SnP2N4 in Cm | r2SCAN+rVV10 | volume: 12.4 Å³/atom
NaTh2N3 in Immm | DFT-PBEsol | static dielectric constant: 48.3
CuTaCl6 in R-3 | DFT (r2SCAN) (remark: without LO-TO splitting) | highest zone-center phonon frequency: 375 cm-1
RbCdP in P63/mmc | hybrid DFT (HSE06) | formation energy: -0.39 eV/atom
Na4Ag2Se3 in Immm | hybrid DFT (HSE06) | net magnetic moment: 0.00 μB/atom
Zn(IO3)2 (zinc iodate) in P21 | G0W0 with spin-orbit coupling | calculated band gap: 5.40 eV; vs experimental value: optical gap 3.9 eV (at room temperature, by optical absorption)
Li5Nd9Ti16O48 in Pm | DFT (r2SCAN) (remark: 4f moments left out) | net magnetic moment: 0.00 μB/atom
Rb2PbSb4Te8 in P2/m | r2SCAN+rVV10 (remark: without LO-TO splitting) | highest zone-center phonon frequency: 165 cm-1
LiLuO2 in I41/amd | DFT (r2SCAN) | net magnetic moment: 0.00 μB/atom
YbCuAs in P63/mmc | PET-OMat, quasi-harmonic to first order (on a structure that the potential relaxed and DFT didn't) | mean linear thermal expansion at 300 K by a learned potential: 3.7 10⁻⁶/K | mean linear thermal expansion from 300 to 1000 K by a learned potential: 4.0 10⁻⁶/K | mean Grüneisen parameter at 300 K by a learned potential: 0.46 | thermal expansion along a at 300 K by a learned potential: 1.1 10⁻⁶/K | thermal expansion along b at 300 K by a learned potential: 1.1 10⁻⁶/K | thermal expansion along c at 300 K by a learned potential: 9.0 10⁻⁶/K
BaCdSbP in P4/nmm, wavelength: 633, thickness: 10 | PBEsol, from the optical spectrum | plasma energy of the free electrons: 4.18 eV
K3BaMgPt in P4/nmm | DFT (r2SCAN) | net magnetic moment: 0.00 μB/atom
Sc6IrSb2 in P-62m | DFT-PBE | lowest plasma frequency of any direction: 1.91 eV | highest plasma frequency of any direction: 2.34 eV | root-mean-square Fermi velocity: 1.62 10⁵ m/s | resistivity times mean free path: 20.7 10⁻¹⁶ Ω m² | resistivity times mean free path, along the best axis: 15.7 10⁻¹⁶ Ω m² | resistivity times mean free path, along the worst axis: 24.6 10⁻¹⁶ Ω m²
Ra2Ba3Ge3 in Fmmm | DFT (r2SCAN) | density: 5.66 g/cm³ | cohesive energy: 3.15 eV/atom | states at Fermi level: 0.268 per eV per atom
V2O5 (divanadium pentoxide) in P4/n | hybrid DFT (HSE06) | calculated least direct gap: 2.70 eV; vs experimental value: V2O5 (Pmmn): smallest direct gap 2.3 eV (powder, diffuse reflectance)
Zr2RuSi2 in C2/m | DFT (r2SCAN) | density: 6.65 g/cm³ | energy above competing phases: 14 meV/atom | cohesive energy: 6.37 eV/atom | states at Fermi level: 0.40 per eV per atom